Compound	Symmetry	System	Theory	Atomic volume [Å³/atom]	experiment
monoclinic As2Se7Si	P21/c	-	r²SCAN+rVV10	27	-
orthorhombic Bi2In4Mn3Te8Zn2	Pmm2	-	r²SCAN+rVV10	33	-
orthorhombic AsCa4Ga5	Pmc21	without spin polarization	r²SCAN	23	-
AuCrS2	P63/mmc	-	r²SCAN	19	AuCrS2 (R3m): volume 18.78 Å³/atom (diffraction)
cubic H3W4	I-43d	-	r²SCAN	10	-
hexagonal Ba2CrO6Ru	P63mc	-	r²SCAN	14	-
monoclinic Hf3N5Sc	Cm	without spin polarization	r²SCAN	13	-
NiTeO4	Pnc2	-	r²SCAN+U	11	-
HoFe4Al8	I4/mmm	-	r²SCAN	15	-
monoclinic O5Si2Sn	C2	-	r²SCAN+rVV10	14	-
triclinic Ge3Nb	P-1	-	r²SCAN	18	-
hexagonal AlAs3Zn3	P63mc	-	r²SCAN+rVV10	21	-